Within r²SCAN, PuCoC2 [Amm2] is found to have a V/N of 12.4 Å^3/atom.
Within MACE-MPA-0 (machine-learned potential), intermetallic PtAgRu6 [P2/m] is found to have a V/N of 14.5 Å^3/atom.
Within HSE, Sc5P4S [I4/mmm] (at 3 GPa) is found to have a V/N of 17.9 Å^3/atom.
barium zirconium telluride (Ba4Zr3Te10) [I4/mmm] was studied in r²SCAN, where its V/N equals 37.4 Å^3/atom.
lead tin sulfide (PbSn2S3) [P-3m1] was studied in HSE, where its V/N equals 25.2 Å^3/atom.
intermetallic Co5Al6 [Immm] (+1.6% uniaxial deformation along [100]) was studied in GGA-PBEsol, where its V/N equals 12.2 Å^3/atom.
yttrium lutetium aluminum oxide (YLuAl2O6) [P-3m1] was studied in SG4, where its V/N equals 11.5 Å^3/atom.
Within r²SCAN+D3(BJ), ZrSeTe [C2/m] is found to have a V/N of 28.5 Å^3/atom.
Within r²SCAN, intermetallic HfCuGa2 [Cmcm] is found to have a V/N of 15.6 Å^3/atom.
Within HISS, nickel boride (Ni5B2) [Cmmm] (non-spin-polarized) is found to have a V/N of 8.9 Å^3/atom.
zinc mercury telluride (ZnHg3Te4) [Amm2] was studied in PET-OMat-S (machine-learned potential), where its V/N equals 35.0 Å^3/atom.
Within HISS, titanium manganese iridium germanide (TiMnIrGe) [F-43m] is found to have a V/N of 13.1 Å^3/atom.
intermetallic Ag2Al [Pnma] was studied in SG4, where its V/N equals 16.1 Å^3/atom.
SnGe3Pb10 [R3m] was studied in GGA-PBEsol, where its V/N equals 36.4 Å^3/atom.
Within GGA-PBEsol, Co6SiGe3 [Cm] is found to have a V/N of 12.1 Å^3/atom.
MgZnHg2SeTe3 [Pmm2] was studied in GGA-PBEsol, where its V/N equals 30.9 Å^3/atom.
SbInF6 [R-3] (-2.25% (0001) biaxial strain) was studied in r²SCAN, where its V/N equals 15.5 Å^3/atom.
HfIrIn5 [P4/mmm] was studied in HSE, where its V/N equals 21.7 Å^3/atom.
Experimentally, RbBr (Fm-3m) has a volume of 40.65 Å³/atom (diffraction). Within DFT-LDA, rubidium bromide [R3m] is found to have a V/N of 36.9 Å^3/atom.
Experiment gives CoFe (Pm-3m) a volume of 11.66 Å³/atom (diffraction). Within MEAM (force field), intermetallic CoFe [R-3m] is found to have a V/N of 11.6 Å^3/atom.
intermetallic CoCu6Al7 [P2/m] (-1.5% (001) biaxial strain) was studied in r²SCAN, where its V/N equals 12.5 Å^3/atom.
intermetallic Sc4LiCu2Zn [R-3m] was studied in r²SCAN, where its V/N equals 18.0 Å^3/atom.
Within GGA-PBEsol, intermetallic CrPd12 [Im-3] (remark: not the ground state) is found to have a V/N of 14.8 Å^3/atom.
Within GGA-PBEsol, intermetallic VZnGa2 [I-4m2] (-1.2% uniaxial deformation along [001]) is found to have a V/N of 14.0 Å^3/atom.